Computed values

formula, symmetry, case, theory, result, experimental value
NbCu2Ag, P4/mmm, -, DFT-r2SCAN, crystal density 9.298 g/cm³; mean nearest-neighbour (NN) spacing 2.731 Å; cell length a 2.739 Å; c-axis lattice parameter 7.802 Å; average of the 12 shortest interatomic distances from the Cu site 2.746 Å, -
Ta3VPd4, I4mm, -, DFT-r2SCAN, crystal density 13.33 g/cm³; mean nearest-neighbour (NN) spacing 2.662 Å; cell length a 4.590 Å; c-axis lattice parameter 12.05 Å; average distance from Ta to its 14 nearest neighbors 2.937 Å; average distance from V to its 14 nearest neighbors 2.927 Å, -
Li2CdSnTe4, I-42m, -, DFT-r2SCAN, crystal density 4.753 g/cm³; mean nearest-neighbour (NN) spacing 2.760 Å; cell length a 6.390 Å; average of the 4 shortest interatomic distances from the Li site 2.741 Å, -
IrWO5, Amm2, -, DFT-r2SCAN, crystal density 8.324 g/cm³; mean nearest-neighbour (NN) spacing 1.886 Å; cell length a 3.760 Å; b 3.922 Å; c-axis lattice parameter 12.34 Å; average of the 6 shortest interatomic distances from the Ir site 1.964 Å, -
Cu3ZnAl2, P4/mmm, -, DFT-r2SCAN, crystal density 6.744 g/cm³; mean nearest-neighbour (NN) spacing 2.543 Å; cell length a 3.003 Å; c-axis lattice parameter 8.462 Å; average of the 8 shortest interatomic distances from the Cu site 2.549 Å, -
Al4SbAsBi2, I-4, -, DFT-r2SCAN, crystal density 5.187 g/cm³; mean nearest-neighbour (NN) spacing 2.579 Å; cell length a 6.146 Å; c-axis lattice parameter 12.25 Å; average of the 4 shortest interatomic distances from the Al site 2.662 Å, -
ordered Cs0.5Na0.5Cl, P4/nmm, -, DFT-HSE06, crystal density 2.775 g/cm³; mean nearest-neighbour (NN) spacing 2.868 Å; cell length a 5.176 Å; c-axis lattice parameter 10.13 Å; average of the 5 shortest interatomic distances from the Na site 2.714 Å, -
Ca2Pd2Sn, Immm, -, DFT-r2SCAN, crystal density 5.981 g/cm³; mean nearest-neighbour (NN) spacing 2.844 Å; cell length a 4.495 Å; b 5.736 Å; c-axis lattice parameter 8.867 Å; average of the 4 shortest interatomic distances from the Sn site 2.706 Å, -
Zr2AlN, R-3m, -, DFT-r2SCAN, crystal density 5.652 g/cm³; mean nearest-neighbour (NN) spacing 2.448 Å; cell length a 3.234 Å; c-axis lattice parameter 21.75 Å; average of the 12 shortest interatomic distances from the Al site 3.113 Å, -
CaAg, Cmcm, -, DFT-r2SCAN, crystal density 4.580 g/cm³; mean nearest-neighbour (NN) spacing 3.009 Å; cell length a 4.130 Å; b 11.26 Å; c-axis lattice parameter 4.612 Å; average of the 9 shortest interatomic distances from the Ag site 3.112 Å, "a = 4.052, b = 11.447, c = 4.644 Å (single crystal, single-crystal X-ray diffraction, on the paper's own axes)"
Rb2NbSeBr3Cl2, Fmm2, -, DFT-r2SCAN, crystal density 3.787 g/cm³; mean nearest-neighbour (NN) spacing 2.749 Å; cell length a 10.18 Å; b 10.47 Å; c-axis lattice parameter 10.75 Å; average Cl nearest-neighbor distance 2.399 Å, -
ScPt2Pb, Fm-3m, -, DFT-r2SCAN, crystal density 14.23 g/cm³; mean nearest-neighbour (NN) spacing 2.898 Å; cell length a 6.692 Å; average of the 8 shortest interatomic distances from the Pt site 2.898 Å, -
SrTa2Si2C, P4/mmm, -, DFT-r2SCAN, crystal density 8.034 g/cm³; mean nearest-neighbour (NN) spacing 2.380 Å; cell length a 4.278 Å; c-axis lattice parameter 5.846 Å; average of the 2 shortest interatomic distances from the Ta site 2.139 Å, -
TiPtSi, F-43m, -0.5% biaxial strain in the (001) plane, DFT-r2SCAN, crystal density 8.937 g/cm³; mean nearest-neighbour (NN) spacing 2.538 Å; shortest Pt nearest-neighbour distance 2.538 Å; longest center-to-vertex distance in the Pt coordination polyhedron 2.538 Å; relative change in the (001) interplanar spacing 0.581 %, -
SrSn4Se2S3, Immm, -, DFT-r2SCAN, crystal density 5.123 g/cm³; mean nearest-neighbour (NN) spacing 2.948 Å; cell length a 4.220 Å; b 5.948 Å; c-axis lattice parameter 21.09 Å; average of the 6 shortest interatomic distances from the Sn site 2.967 Å, -
MoW3S4Se4, P1, -, r²SCAN+D3(BJ), crystal density 7.842 g/cm³; mean nearest-neighbour (NN) spacing 2.440 Å; cell length a 6.458 Å; b 6.458 Å; c-axis lattice parameter 6.638 Å; average distance from Mo to its 6 nearest neighbors 2.466 Å, -